Computed values

ScNiPtIn in F-43m / DFT (r2SCAN) / permittivity at 633 nm (ε1) -3.5 / permittivity at 633 nm (ε2) 11
ScMnNiP₂ in I-4m2 / DFT (r2SCAN) / colour CIELAB (L*) 77 / colour CIELAB (a*) 3 / colour CIELAB (b*) 7 / colour CIELAB (C*) 7
Ru₄Al₁₃ in C2/m / DFT (r2SCAN) / shear modulus 82.7 GPa / Young's modulus 209 GPa / Poisson ratio 0.26 / density 4.87 g/cm³ / hydrostatic bulk modulus 147 GPa / universal anisotropy index 0.38
SrLaB₁₂ in P4/mmm / DFT (r2SCAN) / interband ε2 (3 eV) 5.6 / interband ε2 (5 eV) 8.4
Pd₂Te in Pnma / DFT (r2SCAN) / volume 19.0 Å³/atom
CoSeS in Pmn2₁ / DFT (r2SCAN) (remark: metallic, and in good metals electrons carry most of the heat) / bulk over shear modulus 1.93 / longitudinal sound speed 5.57 km/s / transverse sound speed 3.08 km/s / mean sound speed 3.43 km/s / Debye temperature 407 K / minimum lattice thermal conductivity 1.0 W/(m K)
Cr₂RhIr in Cmmm / DFT (r2SCAN) / resistivity times mean free path along worst axis 9.00 ×10⁻¹⁶ Ω m²
K₂Zr₂O₅ in Pnna / r2SCAN shifted to the HSE06 gap / refractive index at 589 nm (along a) 1.92 / refractive index at 589 nm (along b) 1.88 / refractive index at 589 nm (along c) 1.89
Heusler Ni₂ZrSn / DFT (r2SCAN) / states at the Fermi level per eV per atom of its element (Ni 3d) 0.54 / states at the Fermi level per eV per atom of its element (Zr 4d) 0.57 / states at the Fermi level per eV per atom of its element (Sn 5s) 0.015 / states at the Fermi level per eV per atom of its element (Sn 5p) 0.22
K₃DyY₂S₆ in C2/m / r2SCAN+rVV10 (remark: 4f levels left out) / energy above hull 0.0 meV/atom / density 3.53 g/cm³
C₄H₁₀Cu₂I₂N₂ in C2/c / r2SCAN+rVV10 / volume 11.4 Å³/atom; vs expt.: volume 12.18 Å³/atom (150 K, diffraction)
FrLiMnS₂ in I-4m2 / r2SCAN+rVV10 / mean Bader charge (Fr) 0.81 e / mean Bader charge (Li) 0.87 e / mean Bader charge (Mn) 1.12 e / mean Bader charge (S) -1.40 e